First-principles data

| crystal | symmetry | system | theory | remark | result | expt. |
|---|---|---|---|---|---|---|
| tetragonal CoNiCu3Al5 | P4mm | - | PET-OMat-S (machine-learned potential) | without LO-TO splitting | maximum zone-center phonon frequency (no LO-TO splitting) 360 cm^-1 | - |
| CdSiSb2 | I-42d | (110) surface, 4.5 Å film | WC | - | valence band maximum below the vacuum level 4.91 eV | - |
| β-gallium(II) selenide | - | Ti_Ga defect, site fraction 1/16 | HSE06+D3(BJ) | doubtful | calculated widest DOS gap near the Fermi level EF 0.779 eV | undoped GaSe (P63/mmc): band gap = 2.0 eV |
| Y2Pt2Pd4B | I4/mmm | Ti substituting for Y, 25% Ti | DFT (LDA) | - | electronic density of states near the Fermi level (within about 0.4 eV) 0.636 states/eV per atom; electron spin polarization in an energy window around EF 18.97 %; net spin magnetic moment per cell 0.896 μ_B; largest on-site spin moment 0.502 μ_B | - |